Computed values

crystal  symmetry  system  theory  remark  result  experiment
strontium dioxide (SrO2)  No. 205  -  SevenNet-0 (machine-learned potential)  without LO-TO splitting  highest zone-center phonon 853 cm⁻¹  SrO2 (I4/mmm): highest zone-centre phonon 865 cm⁻¹ (powder, Raman)
Nb6Pt3CuNi2  No. 12  at 5 GPa  DFT-HSE06  -  calculated band gap 0.00 eV  -
B2 NiMn  -  -  DFT-r2SCAN  without LO-TO splitting  highest zone-center phonon 262 cm⁻¹  -
TaWTiC3  No. 146  -  PET-OMAD-S (machine-learned potential)  -  bulk modulus 274 GPa  -
TiCu5Sb  No. 123  -  WC  -  volume 14.8 Å³ per atom  -
chalcopyrite cadmium tin diarsenide  -  uniaxial strain ∥ [110]: +3%, transverse dimensions constant  DFT-r2SCAN  -  lowest optical phonon at the zone centre (negative if imaginary) 46.72 cm⁻¹  -
CoMoN2  No. 194  -  AM05  -  volume 9.2 Å³ per atom  -
CoPtSi4  No. 166  -  PET-OMat-S (machine-learned potential)  -  formation energy -0.46 eV per atom  -
Y5Mg  No. 187  -  DFT-r2SCAN  -  density 4.029 g/cm³; mean distance to the nearest neighbour 3.483 Å; lattice constant a 3.639 Å; lattice constant c 16.85 Å; mean distance from the Y site to its 12 nearest neighbours 3.582 Å  -
HgHfF6  Fm-3m  -  PET-MAD-S 1.6 (machine-learned potential)  -  bulk modulus 72 GPa  -
silicon(IV) fluoride (SiF4)  No. 217  at 2 GPa  MVS  -  calculated smallest direct gap 10.35 eV  -
Zr2InGa  No. 123  -  DFT-r2SCAN  -  formation energy -0.53 eV per atom  -
TaNb2Au6  No. 166  -  DFT-PBEsol  -  bulk modulus 210 GPa  -
Ti2NbIn  No. 225  -  PET-OMat-S (machine-learned potential)  -  bulk modulus 121 GPa  -
In2MnSnS4  No. 121  -  MACE-MPA-0 (machine-learned potential)  -  volume 25.9 Å³ per atom  -
Al6WO12  No. 148  at 2 GPa  DSH  -  calculated band gap 5.82 eV  -
AuScS2  No. 166  using the AuAlS2 cell parameters  DD-r²SCANH  -  calculated smallest direct gap 2.575 eV  -
Al3PAs2  Imm2  -1.5% biaxial strain in the (001) plane  B3LYP  -  calculated band gap 2.65 eV  -
B7NAs6  No. 119  -  DFT-HSE06  -  formation energy 0.02 eV per atom  -
BaSrTa2O6  No. 123  -  MACE-MPA-0 (machine-learned potential)  -  volume 13.7 Å³ per atom  -
PtRh4Ti5  P4/mmm  -  DFT-HSE06  -  calculated band gap 0.00 eV  -
FeCu3  No. 123  -  DFT-PBEsol  -  lattice constant a 3.531 Å; lattice constant c 3.679 Å; density 8.925 g/cm³; mean distance to the nearest neighbour 2.497 Å  -
Cd3Mg2SeTe4  No. 160  -  DFT (LDA)  -  hole mass (harmonic mean over directions) 0.239 m_e  -
Ti3Nb3Au2  R32  -  WC  doubtful: it includes the strain energy of another functional's geometry  formation energy -0.30 eV per atom  -
Co2PtPdSi2  P4mm  -  DFT-PBEsol  -  bulk modulus 229 GPa  -
NiSn  No. 191  -  HSE03  -  volume 17.0 Å³ per atom  NiSn (P63/mmc): volume 18.18 Å³/atom (diffraction)
SiGe3  No. 160  +3% (0001) biaxial strain  r²SCAN+rVV10  -  energy relative to the unstrained cell 22.58 meV/atom; mean in-plane stress, positive in tension 5.198 GPa  -
D019 WCo3  P63/mmc  -3% uniaxial strain along [0001]  DFT-r2SCAN  -  lowest optical phonon at the zone centre (negative if imaginary) 103.2 cm⁻¹  -
MgIrGa  I4mm  +2% biaxial strain in the (001) plane, other dimensions held  rSCAN  -  density of states within about 0.2 eV of the Fermi level 0.441 states/eV per atom; mean Fermi velocity 3.460 10⁵ m/s  -
In5PBi2Sb2  No. 12  -  DFT-PBEsol  -  bulk modulus 48 GPa  -
SrTiSi2O7  No. 63  -  DFT-HSE06  -  calculated band gap 5.75 eV  -
Sc2Cu2S2TeSe  Cm  -  optB88-vdW  doubtful: it includes the strain energy of another functional's geometry  energy of mixing from ScCuSSe and ScCuSTe in the C2/m structure 11.40 meV/atom  -